Computed values

formula, symmetry, case, measured, functional, remark, result
cubic Ru₂CoSi, F4̄3m, using the Fe₂CoSi cell parameters, -, LDA, -, average DOS within approximately ±0.2 eV of the Fermi level 1.291 states/eV per atom; average Fermi velocity 2.027 10⁵ m/s; spin polarization P close to the Fermi level -39.94 %; largest atomic spin magnetic moment 1.009 Bohr magnetons
cubic Li₂MoSe₄, Fd3̄m, -, -, PBEsol, -, volume 22 Å^3/atom
orthorhombic TiNbNiSi₃, Amm2, -, -, BEEF-vdW, -, average DOS within approximately ±0.2 eV of the Fermi level 0.651 states/eV per atom
orthorhombic NbCrMo₄, Cmmm, -, -, HSE06, -, average DOS within approximately ±0.2 eV of the Fermi level 0.449 states/eV per atom; arithmetic mean of the Voigt and Reuss shear moduli 118.6 GPa; aggregate Young's modulus Y (VRH) 309.4 GPa; Poisson's ratio ν_H in the Hill approximation 0.304; longitudinal sound velocity v_l (polycrystalline) 6.590 km s⁻¹; transverse sound velocity v_t of the polycrystalline aggregate 3.498 km s⁻¹
MgIn2GeN4, I-42m, -, -, r2SCAN, -, cell length a 4.838 Å; cell length c 9.308 Å; calculated density 5.832 g/cc; mean distance to the closest neighbouring atom 1.978 Å
tetragonal BaMoO₄, -, "biaxial ε_∥ = +1.5%, (001) plane", "unstrained BaMoO4 (scheelite, I41/a): optical gap = 4.5 eV (powder, ball-milled 5 h at 500 rpm, crystallite size 24 nm, UV-Vis absorption)", B3PW91, -, calculated bandgap 6.0 eV
rhombohedral Sc₃Y₂Ga₂N₇, R3m, -, -, HSE06, -, calculated bandgap 1.4 eV
InBi, P-6m2, -1% uniaxial strain along [0001], -, HSE06, doubtful, strain energy 1.013 meV per atom
Se, R-3, at 1.5 GPa, Se (P3221) at ambient pressure: smallest direct gap = 1.95 eV (at an unstated temperature), r2SCAN+rVV10, -, calculated E_g^dir 1.458 eV
orthorhombic ordered Hg₀.₂Zn₀.₈S₀.₆Se₀.₄, Imm2, "+2.4% equibiaxial strain in (100), other strain components zero", -, r2SCAN, -, strain energy 11.75 meV per atom; average of the two in-plane principal stresses (tension taken as positive) 3.515 GPa
HfZrSeO5, Pm, -0.5% uniaxial strain along [010], -, r2SCAN50, -, calculated E_g^dir 4.509 eV
tetragonal CaLaCo₄As₄, P4/mmm, -, -, vdW-DF-cx, -, volume 17 Å^3/atom
monoclinic ordered Si₀.₅Ge₀.₅S₂, C2, -, -, GLLB-SC, doubtful, orientationally averaged effective hole mass (harmonic average) 0.796 mₑ
monoclinic C₄H₈CuN₂O₄, P2₁/c, -, "volume = 8.43 Å³/atom (298 K, diffraction)", rVV10, -, volume 8 Å^3/atom
tetragonal CuFeS₂, I4̄, uniaxial strain ε = +1.5% along [001], -, r2SCAN, -, magnetization M 0.0 Bohr magnetons per atom
rhombohedral GaBPAs, R3m, "biaxial ε_∥ = +2.4%, (0001) plane", -, r2SCAN, without LO-TO splitting, highest optical phonon frequency at Γ 712 1/cm
Fe3Al, Fm-3m, -1% biaxial strain in the (111) plane, "unstrained Fe3Al (BiF3 type (D03), Fm-3m): a = 5.792 Å; unstrained Fe3Al (DO3, Fm-3m): density = 6720 kg/m³ (nominal Fe3Al, alloy listed with about 2.5 wt% Cr and 1 wt% Nb)", PBEsol, -, cell length a 5.632 Å; calculated density 7.232 g/cc; mean distance to the closest neighbouring atom 2.431 Å; d_min(Al–first shell) 2.432 Å; longest Al bond length in the first coordination shell 2.459 Å; ε_⊥ (normal to the (111) plane) 0.434 %
orthorhombic K₂SnHfSe₄, Imma, -, -, PET-OMat-S (machine-learned potential), -, bulk modulus K 36 GPa
rhombohedral Zr₃TaSe₈, R3̄m, -, -, rev-vdW-DF2, -, average DOS within approximately ±0.4 eV of the Fermi level 0.331 states/eV per atom
beta-Zn₂P₂O₇, C2/m, -, "Zn2P2O7 (C2/c): volume = 11.02 Å³/atom (350 K, diffraction)", MACE-MPA-0 (machine-learned potential), -, volume 11 Å^3/atom
cubic ordered Sn₀.₅Ge₂.₅N₄, F4̄3m, -, -, r2SCAN, -, calculated E_g^dir 2.249 eV
ZrZnPbAl, Pmmm, -, -, PBEsol, doubtful, average Fermi velocity 5.872 10⁵ m/s
Ti3AuIn2, P4/mmm, -1.5% biaxial strain in the (001) plane, -, r2SCAN, -, ε_⊥ (normal to the (001) plane) 1.696 %
ScMn2Ge4, I4/mmm, -, -, r2SCAN, -, formation enthalpy -0.1 eV/atom
monoclinic AsFCl₂, Cm, under 4 GPa, -, HSE06+D3(BJ), -, calculated bandgap 3.9 eV
monoclinic Sn₃O₄, P2₁/c, -, "Sn3O4 (P21/c): band gap = 2.61 eV (nanostructure, diffuse reflectance)", HSE06, -, calculated bandgap 2.5 eV
LaGaAsBi, C2221, at 1.5 GPa, -, PET-OMat-S (machine-learned potential), -, volume 26 Å^3/atom
rhombohedral Cd₃Sn₂S₃Te₂, R3m, -, -, PET-OMAD-S (machine-learned potential), -, bulk modulus K 59 GPa
rhombohedral KNaBeGeBr₆, R3, using the KNaBeGeCl₆ cell parameters, -, HSE06, -, calculated E_g^dir 4.658 eV; orientationally averaged effective hole mass (harmonic average) 2.306 mₑ
triclinic ordered Ag₂ZnSiSe₀.₅S₀.₅Te₃, P1, -, -, HSE06, -, calculated bandgap 0.8 eV
tetragonal Ni₅Co₂Sn, I4/mmm, -, -, r2SCAN, -, volume 12 Å^3/atom
hexagonal Hf₃CdC₂, P6₃/mmc, -, -, BEEF-vdW, -, average DOS within approximately ±0.4 eV of the Fermi level 0.399 states/eV per atom